DFT results

When a (001) film of NaSbS2 (about 11 Å thick) is calculated with HSE06, the theoretical band-gap energy is 0.89 eV. We ran LDA on neutral V_Cu (13-fold site) in tetragonal ScCu5Sn2 [P4/mmm] (32-atom cell) and found that its density of electronic states g(E) within roughly 0.4 eV on either side of the Fermi level is 0.332 states/eV per atom. We ran TM on a monoclinic Rb3LaCl6(010) slab [C2/m] (12.0 Å film) and found that its theoretical E_g (direct) is 4.642 eV. We ran SevenNet-l3i5+D3(BJ) (machine-learned potential) on tetragonal GaP [P42/mnm] and found that its average volume per atom is 21.4 Å3/atom. In experiments on GaP (F-43m), the volume is 20.24 Å³/atom (diffraction). When a sheet of triclinic H3CdSI3 [P1] (2 layers) is calculated with HISS, the theoretical E_g (direct) is 3.427 eV and the hole eff. mass (directional harmonic avg.) is 1.312 m_e. When neutral Vac_F (site 3 of 5) in triclinic Li3VOF5 [P1] (30-atom cell) is calculated with MS-B86bl, the net spin magnetization integrated over the cell is 3.999 μB and the highest spin moment of any atom is 1.582 μB. We ran r²SCAN on a hexagonal MgPbSSe(11-20) slab [P-6m2] (5.9 Å film) and found that its ionization potential is 5.11 eV. When Ti_Ga in chalcopyrite AgGaSe2 (1 in 8) is calculated with HSE06, the theoretical energy gap between occupied and unoccupied states is 1.450 eV, the net spin magnetization integrated over the cell is 1 μB and the highest spin moment of any atom is 0.876 μB. When a neutral Rh-on-In antisite in Ti3IrRhIn3 [P-6] (24-atom cell, from the pure elements) is calculated with LDA (remark: doubtful: it includes the strain energy of another functional's geometry), the formation energy E_f is 0.08 eV. We ran PBEsol+DMFT on cubic Ba2CrNbO6 [Fm-3m] (remark: not the ground state) and found that its maximum dynamically screened moment of a d shell in the paramagnetic state is 2.902 μB and its largest equal-time local magnetic moment of any d shell is 3.057 μB. We ran PBEsol on tetragonal MgZr3N4 [I4/mmm] and found that its density of electronic states g(E) within roughly 0.2 eV on either side of the Fermi level is 0.219 states/eV per atom, its Hill shear modulus is 173.2 GPa, its VRH-averaged elastic modulus E is 419.8 GPa, its second-order elastic constant C11 is 526.2 GPa, its second-order elastic constant C12 is 113.2 GPa and its second-order elastic constant C13 is 106.2 GPa. We ran PBEsol on a hexagonal Sc6RuGa2(10-10) slab [P-62m] (19.8 Å film) and found that its vacuum work function is 3.37 eV. We ran PBEsol on an orthorhombic Au3In4Sb2(010) slab [Immm] (9.4 Å film) and found that its surface energy σ is 0.54 J/m^2. We ran rVV10 on tetragonal PuNTe [P4/nmm] and found that its density of electronic states g(E) within roughly 0.4 eV on either side of the Fermi level is 1.367 states/eV per atom, its spin polarisation near the Fermi level is 63.67 % and its highest spin moment of any atom is 3.562 μB. We ran r²SCAN on a hexagonal Co3PdNi2(11-20) slab [P-6m2] (5.1 Å film) and found that its average nearest-neighbor distance is 2.415 Å, its film thickness t from the outermost nuclear positions is 4.302 Å and its minimum atomic pair distance r_min is 2.367 Å. When GaFe3N4 [P-43m] is calculated with r²SCAN, the average volume per atom is 10.0 Å3/atom. We ran r2SCAN+SOC on Zr_Ta (next to 4 Mo and 10 Ta) in rhombohedral Ta5Mo2 [R-3m] (5% Zr) and found that its density of electronic states g(E) within roughly 0.4 eV on either side of the Fermi level is 0.915 states/eV per atom. When a sheet of FeOCl-type ZrNCl (1 layer) is calculated with r2SCAN+rVV10, the theoretical band-gap energy is 2.26 eV. In the lab, bulk ZrNCl (R-3m) shows a band gap of 3.0 eV. We ran PBEsol on Ti_V in tetragonal K3VO8 [I-42m] (1 in 4) and found that its net spin magnetization integrated over the cell is 1 μB and its highest spin moment of any atom is 0.103 μB. When a sheet of orthorhombic ordered In0.5Ga0.5Se [Pmma] (2 layers) is calculated with r2SCAN+D3(BJ), the electron affinity (EA) is 4.12 eV. We ran HSE06 on a tetragonal HfTaAu(100) slab [P4/nmm] (6.9 Å film) and found that its vacuum work function is 3.75 eV. We ran PBEsol on SiGe [Amm2] (under +1.5% of biaxial strain in the (10-10) plane) and found that its theoretical energy gap between occupied and unoccupied states is 0.153 eV. When orthorhombic ordered In0.5Ga0.5As [C222] is calculated with r²SCAN, the unit-cell parameter a is 5.907 Å, the length of lattice vector b is 17.56 Å and the lattice constant c is 5.891 Å. We ran HSE06+D3(BJ) on neutral Bi_Te (site 6 of 7) in triclinic Bi5SbSe2Te7 [P1] (30-atom cell) and found that its theoretical width of the largest electronic gap close to E_F is 0.460 eV and its theoretical energy gap between occupied and unoccupied states is 0.000 eV.